## rhombohedral Al3 Cs2 F12 Li1 (R-3m)
r2SCAN0 results
mean atomic volume: 13.4 Å³/atom
experiment: volume = 13.71 Å³/atom (diffraction)

## rhombohedral C2 Mg1 O6 Sr1 (R-3)
DFT (r2SCAN) results
magnetization M: 0.00 Bohr magnetons per atom

## GdAlO3 (R-3c)
DFT (r2SCAN) results
maximum on-site magnetic moment: 6.87 μ_B
magnetization: 0.00 T
energy gain of the FM state over the most stable alternative spin configuration: -2 meV per magnetic atom
experiment: GdAlO3 (Pnma): ordered moment = 6.1 μB (for Gd, below 0.83 of the Néel temperature, neutron diffraction)

## trigonal Cr4 N7 Si2 (P-3m1)
DFT (r2SCAN) results
maximum on-site magnetic moment: 2.23 μ_B
magnetization: 0.00 T
magnitude of the spin polarisation of the Fermi-level density of states: 0.0 %
energy gain of the FM state over the most stable alternative spin configuration: -111 meV per magnetic atom

## Lu2BiO4I (P4/nmm)
DFT (PBE) results
magnetization M: 0.00 Bohr magnetons per atom

## trigonal H2 Hf1 O6 P2 (P-3)
r2SCAN+rVV10 results
mean atomic volume: 12.2 Å³/atom

## monoclinic beryllium tetrafluoroborate (C2), gap: HSE06
the Bethe-Salpeter equation (on r2SCAN's bands, from HSE06's gap) results
energy of the lowest optically active exciton (with E_g from HSE06): 8.98 eV

## orthorhombic Br1 F2 Lu1 (Cmcm)
HSE06+D3 results
mean atomic volume: 20.5 Å³/atom

## tetragonal Au1 Ba1 Pd2 Sb1 (P4/nmm)
DFT (r2SCAN) results
calculated density: 9.25 g/cm^3
cohesive energy: 3.93 eV per atom
N(E_F): 0.643 per eV per atom

## rhombohedral Be17 Ti2 (R-3m)
DFT (r2SCAN) results
calculated density: 2.48 g/cm^3
energy relative to competing phases: -36 meV/atom
cohesive energy: 4.10 eV per atom
N(E_F): 0.19 per eV per atom
experiment: density = 2.46 g/cm³ (rhombohedral, X-ray density)

## AgLa2MnO6 (P21/c)
DFT (PBE) results
calculated density: 6.72 g/cm^3
energy relative to competing phases: 83 meV/atom
cohesive energy: 5.62 eV per atom

## LiDyS2 (R-3m)
DFT (PBEsol) results
mean atomic volume: 19.6 Å³/atom

## monoclinic Ca1 O5 Re1 Si1 (C2/c)
DFT (r2SCAN) results
heat of formation: -2.59 eV per atom

## triclinic Cd1 Mg1 P8 (P-1)
DFT (r2SCAN) results
mean atomic volume: 20.2 Å³/atom

## trigonal Ac1 Al2 Ge2 (P-3m1)
DFT (r2SCAN) results
magnetization M: 0.00 Bohr magnetons per atom

## triclinic Co5 Cu2 Mg3 O10 (P-1)
r2SCAN+U results
calculated density: 5.69 g/cm^3
energy relative to competing phases: 49 meV/atom